{"compound": "CdZn3STe3", "space_group": "Pm", "system": "+1% biaxial strain in the (001) plane", "method": "DFT (PBE)", "lattice constant a [Å]": 10.39, "lattice constant b [Å]": 4.359, "lattice constant c [Å]": 10.21, "density [g/cm³]": 5.205, "mean distance to the nearest neighbour [Å]": 2.571, "shortest distance from Te to its first shell of neighbours [Å]": 2.656}
{"compound": "SrCaRu2O6", "space_group": "I-42m", "system": "-2.4% biaxial strain in the (001) plane", "method": "DFT (r2SCAN)", "lattice constant a [Å]": 5.323, "lattice constant c [Å]": 8.115, "density [g/cm³]": 6.151, "mean distance to the nearest neighbour [Å]": 2.066, "shortest distance from O to its first shell of neighbours [Å]": 1.947, "longest distance from O to its first shell of neighbours [Å]": 2.029}
{"compound": "Pb5C4Ge", "space_group": "P3m1", "system": "at 3 GPa", "method": "DFT (r2SCAN)", "lattice constant a [Å]": 3.806, "lattice constant c [Å]": 16.18, "density [g/cm³]": 9.463, "mean distance to the nearest neighbour [Å]": 2.321, "shortest distance from C to its first shell of neighbours [Å]": 2.254, "longest distance from C to its first shell of neighbours [Å]": 2.322}
{"compound": "GaInO3 II", "system": "(0001) biaxial strain, ε = +1%", "method": "DFT (PBEsol)", "lattice constant a [Å]": 3.362, "lattice constant c [Å]": 11.95, "density [g/cm³]": 6.604, "mean distance to the nearest neighbour [Å]": 1.997, "shortest distance from In to its first shell of neighbours [Å]": 2.199, "longest distance from In to its first shell of neighbours [Å]": 2.199, "experiment": "unstrained GaInO3 (P63/mmc): a = 3.31, c = 12.039 Å (database record of J. Inorg. Nucl. Chem. 30)"}
{"compound": "tetragonal PtMn3O", "space_group": "P-4m2", "system": "+0.8% uniaxial strain parallel to [110]", "method": "DFT (r2SCAN)", "lattice constant a [Å]": 4.002, "lattice constant c [Å]": 4.215, "density [g/cm³]": 9.248, "mean distance to the nearest neighbour [Å]": 2.187, "shortest distance from Mn to its first shell of neighbours [Å]": 2.004, "longest distance from Mn to its first shell of neighbours [Å]": 2.113}
{"compound": "monoclinic Sn4GeSi7", "space_group": "Pm", "system": "(001) biaxial strain, ε = -1%", "method": "DFT (PBEsol)", "lattice constant a [Å]": 7.061, "lattice constant b [Å]": 4.084, "lattice constant c [Å]": 10.05, "density [g/cm³]": 4.261, "mean distance to the nearest neighbour [Å]": 2.418, "shortest distance from Ge to its first shell of neighbours [Å]": 2.413}
{"compound": "SnSi5C4Ge2", "space_group": "P3m1", "system": "-1.5% uniaxial strain along [1-100]", "method": "DFT (PBE)", "lattice constant a [Å]": 3.361, "lattice constant c [Å]": 17.58, "density [g/cm³]": 4.338, "mean distance to the nearest neighbour [Å]": 1.987, "shortest distance from Sn to its first shell of neighbours [Å]": 2.120, "longest distance from Sn to its first shell of neighbours [Å]": 2.123}
{"compound": "monoclinic Sn2GeSi5", "space_group": "Cm", "method": "DFT (PBEsol)", "lattice constant a [Å]": 15.03, "lattice constant b [Å]": 4.042, "lattice constant c [Å]": 6.969, "density [g/cm³]": 3.969, "mean distance to the nearest neighbour [Å]": 2.434, "β of the conventional cell [°]": 117.1}
{"compound": "WS2", "system": "atomically thin sheet, uniaxial strain εxx = +1.5%, x ∥ shortest lattice vector", "method": "DFT (PBE)", "lattice constant a [Å]": 3.248, "lattice constant b [Å]": 5.711, "mean distance to the nearest neighbour [Å]": 2.433, "height between the outermost atoms [Å]": 3.474, "shortest distance from W to its first shell of neighbours [Å]": 2.409, "longest distance from W to its first shell of neighbours [Å]": 2.790}
{"compound": "orthorhombic AlInPSb", "space_group": "Pmm2", "method": "DFT (PBE)", "lattice constant a [Å]": 4.245, "lattice constant b [Å]": 4.315, "lattice constant c [Å]": 6.073, "density [g/cm³]": 4.397, "mean distance to the nearest neighbour [Å]": 2.547, "shortest distance from Sb to its first shell of neighbours [Å]": 2.655}
{"compound": "orthorhombic CuFeB", "space_group": "Fdd2", "method": "DFT (PBE)", "lattice constant a [Å]": 8.175, "lattice constant b [Å]": 9.407, "lattice constant c [Å]": 6.223}
{"compound": "orthorhombic Ti2Cl3I3", "space_group": "Amm2", "method": "rev-vdW-DF2", "lattice constant a [Å]": 5.945, "lattice constant b [Å]": 11.66, "lattice constant c [Å]": 6.931, "density [g/cm³]": 4.028, "mean distance to the nearest neighbour [Å]": 2.551}